First-principles data

Formula; Symmetry; Functional; Result; expt.
MgNb2O6; Pbcn, No. 60; PBEsol; "cell parameter a 14.214 Å; b lattice parameter 5.705 Å; cell parameter along the c axis 5.017 Å"; a = 14.188, b = 5.7, c = 5.033 Å (diffraction, on the paper's own axes)
monoclinic CrCl3; -; SCAN; local spin moment on Cr 2.66 Bohr magnetons; CrCl3 (vacancy-ordered CdCl2 type): ordered moment 3 μB (for Cr)